With Stillinger-Weber (force field), we obtain for Cd6S3SeTe2 (space group P3m1, trigonal) (remark: without LO-TO splitting) a top zone-centre optical mode of 361 cm⁻¹.
With PET-OMat-S (machine-learned potential), we obtain for Ag2Ga2GeO6 (space group C2/m, monoclinic) (under 9 GPa) (remark: without LO-TO splitting) a top zone-centre optical mode of 647 cm⁻¹.
With r2SCAN meta-GGA, we obtain for CaGeO5Zr (space group C2/c, monoclinic) (ε_biax = -0.8% in the (001) plane) (remark: without LO-TO splitting) a top zone-centre optical mode of 862 cm⁻¹.
With PET-OMAD-S (machine-learned potential), we obtain for HgMg5S2Se2Te2 (space group P1, triclinic) (remark: without LO-TO splitting) a top zone-centre optical mode of 336 cm⁻¹.
With PET-OMat-S (machine-learned potential), we obtain for In2Ru3W (space group P4/mmm, tetragonal) (remark: without LO-TO splitting) a top zone-centre optical mode of 214 cm⁻¹.
With BEEF-vdW, we obtain for PoSe4Te (space group P2/m, monoclinic) (shear strain of +5.4% between the [100] and [010] directions) (remark: without LO-TO splitting) a top zone-centre optical mode of 198 cm⁻¹.
Calculations on BiTeBr (space group P63mc) with r2SCAN+D3(BJ) (remark: without LO-TO splitting) yield a top zone-centre optical mode of 168 cm⁻¹. Measurements on BiTeBr (ambient-pressure layered phase, BiTeI type, P3m1) find a highest zone-centre phonon of 152 cm⁻¹ (single crystal, 300 K, Raman spectroscopy).
Calculations on 10H-carborundum (space group P3m1, trigonal) ((10-10) in-plane biaxial strain of +1%, no out-of-plane cell relaxation) with r2SCAN meta-GGA (remark: without LO-TO splitting) yield a top zone-centre optical mode of 941 cm⁻¹. Experiment gives unstrained SiC (3C (zinc blende), F-43m) a highest zone-centre phonon of 797.5 cm⁻¹ (292 K, FTIR reflectance).
With rVV10, we obtain for GeSSe (space group P-3m1) (remark: without LO-TO splitting) a top zone-centre optical mode of 333 cm⁻¹.
With DFT (PBEsol), we obtain for Ba4CaSe5 (space group I4/mmm, tetragonal) (remark: without LO-TO splitting) a top zone-centre optical mode of 198 cm⁻¹.
With optB86b-vdW, we obtain for half-Heusler CoGeV (remark: without LO-TO splitting) a top zone-centre optical mode of 293 cm⁻¹.
With DFT (PBEsol), we obtain for GaInYZr (space group F-43m, cubic) (remark: without LO-TO splitting) a top zone-centre optical mode of 171 cm⁻¹.
Calculations on Al2Co (space group Cmcm, orthorhombic) with PET-OMat-S (machine-learned potential) (remark: without LO-TO splitting) yield a top zone-centre optical mode of 441 cm⁻¹.
Calculations on AgCu2PS4 (space group Pmn21) (+2.4% uniaxial strain along [010], other dimensions held) with r2SCAN meta-GGA (remark: without LO-TO splitting) yield a top zone-centre optical mode of 490 cm⁻¹.
With r2SCAN meta-GGA, we obtain for CsK3H4 (space group I4/mmm) (remark: without LO-TO splitting) a top zone-centre optical mode of 698 cm⁻¹.
With HSE06 hybrid DFT, we obtain for GaMo6Si (space group Pm-3, cubic) (remark: without LO-TO splitting) a top zone-centre optical mode of 328 cm⁻¹.